Calculated properties

1. CaMg2As2 (P-3m1): PBEsol volume 22.9 Å³ per atom; vs lab value: volume 23.26 Å³/atom (diffraction)
2. NbNiCu (I4mm): HSE06 volume 13.3 Å³ per atom
3. TaMo5 (Cmmm), at p = 15 GPa: PBEsol volume 14.9 Å³ per atom
4. W2Nb (Cmcm): HSE06 volume 16.4 Å³ per atom
5. ScTiAu2 (P4/mmm): PET-OMat-S (machine-learned potential) volume 18.6 Å³ per atom
6. PtIn2 (Fm-3m): HSEsol volume 21.2 Å³ per atom; vs lab value: volume 21.48 Å³/atom (diffraction)
7. LaAlCO (P63mc): PET-MAD-S 1.6 (machine-learned potential) volume 15.3 Å³ per atom
8. Ti6HfNb2In3 (Cmmm): r²SCAN+D3(BJ) volume 18.3 Å³ per atom
9. 8H-SiC (P63mc), +3% uniaxial strain along [1-100]: r2SCAN volume 10.6 Å³ per atom; vs lab value: unstrained SiC (8-layer polytype, P63mc): volume 10.34 Å³/atom (diffraction)
10. BaYAg2 (P4/mmm): SCAN+rVV10 volume 27.4 Å³ per atom
11. Al2PAs (P-4m2), at p = 4 GPa: PBEsol volume 20.7 Å³ per atom
12. Pd3Zn (Pm-3m), biaxial ε∥ = +1.5%, (001) plane: PBEsol volume 14.3 Å³ per atom
13. corundum-type titanium(III) oxide (R-3c): MACE-MPA-0 (machine-learned potential) volume 10.6 Å³ per atom; vs lab value: volume 10.53 Å³/atom (diffraction)
14. ZrNbV2N4 (Pmm2): PBEsol volume 9.7 Å³ per atom
15. SrN2 (strontium diazenide) (I4/mmm): r²SCAN+D3(BJ) volume 14.9 Å³ per atom
16. CsAcSe2 (P63/mmc): PBEsol volume 37.2 Å³ per atom
17. BiSbSe2Te (P21/m), at p = 2 GPa: r²SCAN+rVV10 volume 28.6 Å³ per atom
18. Nb6SbAl (Pm-3): r²SCAN+D3(BJ)+SOC volume 17.6 Å³ per atom
19. AlIn3S6 (Cm): PBEsol volume 28.3 Å³ per atom
20. Rh3Al (Pm-3m): PBEsol volume 13.5 Å³ per atom
21. Ta4Rh3Au (I4/mmm): HSE06 volume 15.8 Å³ per atom
22. Al2S3 (aluminum sulfide) (R-3): PET-MAD-S 1.6+D3(BJ) (machine-learned potential) volume 17.4 Å³ per atom
23. Ca2PdNiZn (Imm2), biaxial ε∥ = +1.5%, (001) plane: HSE06 volume 21.0 Å³ per atom
24. LiLaS2 (R-3m): PBEsol volume 22.2 Å³ per atom
25. Ba2CdC3N6 (C2/m): PET-MAD-S 1.6 (machine-learned potential) volume 17.3 Å³ per atom
26. IrPt (Pm-3m): vdW-DF2 volume 17.0 Å³ per atom
27. HfCuAl (Immm): r2SCAN volume 16.3 Å³ per atom
28. KMg2Cd2As3 (R-3m): HISS volume 25.7 Å³ per atom
29. TiRhAl2 (P4mm): PBEsol volume 14.6 Å³ per atom
30. AgAlSe2 (P3m1), -1.5% uniaxial strain along [1-100]: HSE06 volume 21.3 Å³ per atom; vs lab value: unstrained AgAlSe2 (I-42d): volume 23.83 Å³/atom (diffraction)
31. Pt5S3Se5Te2 (P3m1): rVV10 volume 22.0 Å³ per atom
32. Ga3AlP3N (R3m): PBEsol volume 17.6 Å³ per atom